First-principles data

compound	symmetry	system	experiment	method	computed electronic band gap [eV]
AlN	P63/mmc	-	AlN (2H, P63mc): band gap = 6.05 eV (direct)	GW (G0W0 from PBE)	3.27
MnFePtNi	Pmmm	-	-	PBEsol	0.00
HfZr3O8	Pmm2	-2% biaxial strain in the (100) plane	-	LDA	3.83
LaHfNO2	Pmma	-	LaHfNO2 (Pnma): band gap = 3.35 eV	PBE	1.38
BaYCu2O5	P4/mmm	-2.25% biaxial strain in the (001) plane	-	PBE	0.00
ordered Ba0.5Sr0.5O	R-3m	-1.5% biaxial strain in the (0001) plane	-	HSEsol	3.91
TiGeO4	Cmmm	+1% biaxial strain in the (010) plane, other dimensions held	-	HSEsol	2.73
InOOH-type HScO2	-	-	-	B3LYP	6.57
elpasolite Cs2LiLaCl6	Fm-3m	-	-	LDA	4.77
Sn2GeSiO8	P1	-	-	HSE06	3.53
MgSnSSe	R3m	-	-	rSCAN	0.73
La2TaNbO8	P2	-1% uniaxial strain along [001]	-	PBE0	5.82
TiTaC2	P4/mmm	-	-	AM05	0.00
ordered Cd0.75Zn0.25S	P3m1	-	-	HSE06@PBE	2.09
MnFe2PdNi8	P4mm	+1.5% uniaxial strain along [001]	-	PBE	0.00
CoCu	P-6m2	+2% uniaxial strain along [11-20], other dimensions held	-	RPBE	0.00
CaCN2	R-3m	+1.2% uniaxial strain along [11-20]	-	HSE06@PBE	4.69
ordered Sn0.5Si0.5O2	Cmmm	-3% biaxial strain in the (001) plane, other dimensions held	-	HSE06@PBE	4.91
ordered Sn0.375Si0.125Ge0.5	R3	+1% biaxial strain in the (0001) plane	-	revTPSS	0.00
Sn3N4	I-43d	-	Sn3N4 (γ, spinel, Fd-3m): band gap = 1.55 eV	GLLB-SC	1.26
Ga5P2As3	Cm	-	GaAs0.6P0.4 (alloy, F-43m): band gap = 1.91 eV (300 K)	PBEsol	0.93
Sc2GaAl2Sb5	Cm	-	-	PBE	0.77
ordered In0.5Ga0.5P	P3m1	-	In0.5Ga0.5P (phase not stated): band gap = 1.83 eV (p-type layer in tandem cell)	LDA	0.60
LaAlO3	P3m1	-	LaAlO3 (perovskite): band gap = 5.6 eV (d-state bandgap)	B3LYP	4.35
Zr2N2S	P-3m1	-2.4% biaxial strain in the (11-20) plane	Zr2N2S (P63/mmc): optical gap = 2.9 eV (film, nanostructure, 99 nm, ellipsometry)	HSE06@PBE	1.68
ThSbSe	P4/nmm	on the lattice of ThSbTe	-	r2SCAN+SOC	0.00
Mg3CdZn4O8	Pm	-	-	PW91	1.27
Al4TeSeS2	P3m1	on the lattice of Ga4TeSeS2	-	PBE+D3(BJ)	0.57
ScMn4Al8	I4/mmm	-	-	AM05	0.00
TiMoSeTe3	-	2D slab, on the lattice of WMoSeTe3	-	HSE06	0.00
α-Al2O3	R-3c	-1.2% biaxial strain in the (0001) plane	unstrained Al2O3 (α, R-3c): band gap = 8.7 eV (single crystal)	HSE06@PBE	7.95
GeSiO4	P21/c	+1% uniaxial strain along [100], other dimensions held	-	PBE	2.67